First-principles data

When Pt2Al3 (P-3m1) is calculated with PET-OMat-S (machine-learned potential), the enthalpy of formation is -1.0 eV/atom. Experimentally, it has a formation enthalpy of -475 kJ/mol, or -0.9846 eV/atom (quoted from the de Boer and Pretorius compilations).

We ran PBEsol on GeBiSbTe₄ (R3m, no. 160) (-1% biaxial strain in the (0001) plane) and found that its calculated bandgap energy is 0.0 eV. Experimentally, unstrained GeBiSbTe4 (trigonal, R-3m) has a band gap of 0.2 eV.

When TiZr₂SiO₈ (Cmm2, no. 35) is calculated with r2SCAN (remark: doubtful), the electron effective mass is 1.93 m_0.

We ran LDA on ordered In₀.₃₇₅Ga₀.₆₂₅N (P3m1, no. 156) and found that its calculated minimum direct band gap is 0.207 eV.

We ran PBEsol on ordered In₀.₅Ga₀.₅Te (I4/mcm, no. 140) (+2.4% uniaxial strain along [001], other dimensions held) and found that its ⟨dNN⟩ is 2.856 Å, its shortest In–X distance (X in the first shell) is 3.420 Å and its longest In bond length in the first coordination shell is 3.497 Å.

We ran PBEsol on burnt lime (CaO) and found that its mean atomic volume is 14 A^3/atom. Experiment gives it a volume of 13.92 Å³/atom (300 K, diffraction).

We ran SevenNet-0 (machine-learned potential) on Ti₂SrPbO₆ (Pmm2, no. 25) and found that its mean atomic volume is 14 A^3/atom.

We ran PBE on ordered Ge₀.₅₆₂₅Si₀.₄₃₇₅ (P3m1, no. 156) (+0.5% biaxial strain in the (10-10) plane) and found that its strain energy per atom is 0.464 meV atom⁻¹ and its average in-plane stress (σxx + σyy)/2 (tensile > 0) is 0.801 GPa.

We ran LDA on HInO2 (Pmn21) and found that its mean atomic volume is 10 A^3/atom. Experimentally, it has a volume of 9.80 Å³/atom (diffraction).

When TiGeSi (C2/c, no. 15) (+1.5% uniaxial strain along [100], other dimensions held) is calculated with PBEsol, the mean density of states in a window of roughly ±0.2 eV centred on EF is 0.367 states/eV per atom.

We ran PBE+rVV10L on NbRu (Cmmm) (remark: doubtful: it includes the strain energy of another functional's geometry) and found that its enthalpy of formation is 0.0 eV/atom.

We ran PBE on ordered Ga₀.₇₅Al₀.₂₅N (Pmc2₁, no. 26) and found that its longest N bond length in the first coordination shell is 1.989 Å.

We ran MACE-MPA-0 (machine-learned potential) on Mn6IrNiN2 (P4/mmm) and found that its C44 is 104.1 GPa.

We ran PBE on aluminium antimonide (AlSb) (P6₃/mmc, no. 194) (remark: doubtful: it includes the strain energy of another functional's geometry) and found that its enthalpy of formation is 0.0 eV/atom. In experiments on AlSb (F-43m), the formation enthalpy is -50.2 kJ/mol.

We ran PBE on Ta₂LiAgO₆ (R3, no. 146) (on the lattice of NaLiTa2O6) and found that its low-frequency dielectric constant is 61.

When Cd₅PbS₂Se₄ (Cm, no. 8) (+0.75% uniaxial strain along [010]) is calculated with PBEsol (remark: doubtful), the hole effective mass (harmonic mean over directions) is 0.892 m_0.

When Mo₂WNb₂ (I4/mmm, no. 139) is calculated with PBE, the mean atomic volume is 17 A^3/atom.

When LuAgZnP2 (P3m1) is calculated with PBEsol, the hole effective mass (harmonic mean over directions) is 0.162 m_0, the GH is 45.51 GPa, the Young's modulus (Voigt–Reuss–Hill average) is 118.3 GPa, the C11 is 175.2 GPa and the C12 is 65.11 GPa.

When Ag₂SrAs₂ (P4/nmm, no. 129) is calculated with PBEsol, the min. optical phonon freq. at Γ (imag. as negative) is 44.08 cm⁻¹.

When Ba2TiTaO6 (P4/mmm) is calculated with r2SCAN, the mean atomic volume is 13 A^3/atom.

We ran SevenNet-0+D3(BJ) (machine-learned potential) on cubic perovskite yttrium monoaluminate and found that its mean atomic volume is 10 A^3/atom. Experiment gives YAlO3 (P63/mmc) a volume of 12.34 Å³/atom (diffraction).

We ran rev-vdW-DF2 on Mn2SeTe (P-6m2) (+1.6% biaxial strain in the (0001) plane) and found that its calculated bandgap energy is 0.0 eV. Experimentally, Mn2SeTe (alloy, P63mc) has a band gap of 2.7 eV (film, UV-visible optical transmission).

We ran HSE06@PBE on SnSiO4 (P21) (+3% biaxial strain in the (001) plane, other dimensions held) and found that its calculated minimum direct band gap is 4.966 eV.

When Al2PAs (R3m) is calculated with PBE, the electron effective mass is 0.33 m_0.

We ran PET-OMat-S (machine-learned potential) on Ba₂PTaS₆ (R3̄, no. 148) and found that its C11 is 66.37 GPa, its C12 is 85.14 GPa, its C13 is 42.72 GPa, its C33 is 105.5 GPa and its C44 is 9.83 GPa.

When Mn₃Cd₂MgTe₆ (P4/mmm, no. 123) (at 1 GPa) is calculated with MACE-MPA-0 (machine-learned potential), the mean atomic volume is 26 A^3/atom.

When CuGaSSe (Aem2) is calculated with PET-OMAD-S (machine-learned potential), the B0 is 72 GPa.

We ran GW (G0W0 from PBE) on Cs₂FI (P4/mbm, no. 127) and found that its calculated bandgap energy is 5.4 eV.

When ordered Nb₀.₄Ta₀.₆C (C2/m, no. 12) is calculated with PET-MAD-S 1.6 (machine-learned potential), the min. optical phonon freq. at Γ (imag. as negative) is 16.15 cm⁻¹.

When Fe2Ni3 (P-3m1) is calculated with EAM (force field), the min. optical phonon freq. at Γ (imag. as negative) is 24.87 cm⁻¹.

When Nb₄BPTe₂ (P3̄m1, no. 164) (-1.5% biaxial strain in the (0001) plane) is calculated with PBE, the a-axis lattice constant is 3.553 Å, the cell length c is 13.08 Å, the theoretical density is 7.761 g/cc, the ⟨dNN⟩ is 2.502 Å, the shortest P–X distance (X in the first shell) is 2.416 Å and the longest P bond length in the first coordination shell is 2.416 Å.

When Rb2PtCl4 (P4/mmm) (+3% uniaxial strain along [110]) is calculated with PBE, the calculated minimum direct band gap is 1.962 eV.